Simulation summary

Formula	Space group	Case	Theory	Remark	Result	experiment
ordered InP0.5Sb0.5(110)	Amm2	9.1 Å thick layer	N12	-	WF 4.13 eV	-
HfZrPd2Cu2Al2	P-4m2	-	DFT-r2SCAN	-	lattice parameter along the a axis 4.452 Å; cell length c 6.323 Å	-
MgSnO2	Pmm2	sheet, 2 layers	DFT-HSE06	doubtful	conduction band minimum below the vacuum level 1.83 eV	-
PdHfSb(010)	Pnma	6.5 Å thick layer	MS-PBEl	-	WF 4.08 eV	-
Sc2GeTe	R-3m	Sb_{Te} center, substituted fraction x = 1/7	r2SCAN+D3(BJ)	-	DOS near E_F (about ±0.4 eV) 0.234 states/eV per atom	-
Sn3NiIr2Sc3	P-62m	-	DFT-r2SCAN	-	E_form -0.85 eV/atom	-
Sn6Rh4Ba	I-42m	-	PET-OMAD-S (machine-learned potential)	without LO-TO splitting	highest Γ-point phonon frequency 235 cm^-1	-
A15 SnNb3	Pm-3n	Cr_{Nb} center, substituted fraction x = 1/24	DFT-PBEsol	-	substitutional energy 0.75 eV	-
SrBiAsS6	P312	-	DFT-r2SCAN	-	volume 25.9 Å^3/atom	-
AlGa2Pt2	P-3m1	-	DFT-HSE06	-	DOS near E_F (about ±0.2 eV) 0.156 states/eV per atom	-
KPF6	R-3	-	DFT-PBEsol	-	volume 13.6 Å^3/atom	KPF6 (Pa-3): volume = 14.32 Å³/atom (diffraction)
GaAgMg2Ba	I4mm	-	DFT-HSE06	-	DOS near E_F (about ±0.4 eV) 0.542 states/eV per atom	-